First-principles data

Compound, Symmetry, System, Theory, Result, experiment
LaCrO2S, P4/mmm, on the lattice of LaTiO2S, GGA-PBE, net spin moment 0.59 μ_B/atom, -
cubic strontium hafnate, -, -, GW (G0W0 from PBE), computed electronic band gap 5.48 eV, band gap 6.1 eV (cubic perovskite)
Ba2HfPbO6, "P4/mmm, No. 123", +1% biaxial strain in the (001) plane, GGA-PBE, lowest zone-centre optic mode frequency (negative when imaginary) 60.02 cm⁻¹, -
MoSi2C3, "Imm2, No. 44", -2.25% uniaxial strain along [100], GGA-PBE, V/N 11.2 Å^3/atom, -
CuFeV4O12, "P-1, No. 2", +0.5% uniaxial strain along [100], DFT-LDA, a-axis length 5.052 angstrom; b lattice parameter 6.649 angstrom; c lattice constant 7.011 angstrom; density 3.962 g/cc; average distance from each atom to its closest neighbor 1.720 angstrom; minimum distance from O to its nearest neighbors 1.638 angstrom, -
TaWMo2P4, "Cm, No. 8", -, GGA-PBE, a-axis length 8.600 angstrom; b lattice parameter 3.256 angstrom; c lattice constant 8.597 angstrom; density 9.472 g/cc; average distance from each atom to its closest neighbor 2.465 angstrom; angle between the a and c axes of the conventional cell 97.66 °, -
alpha-gallium(III) nitride, -, -, SevenNet-0 (machine-learned potential), V/N 11.7 Å^3/atom, volume 11.52 Å³/atom (diffraction)
HfTaC2, "P4/mmm, No. 123", -, r²SCAN, DOS within ~0.2 eV of E_F 0.250 states/eV per atom; average Fermi velocity 8.582 10⁵ m/s, -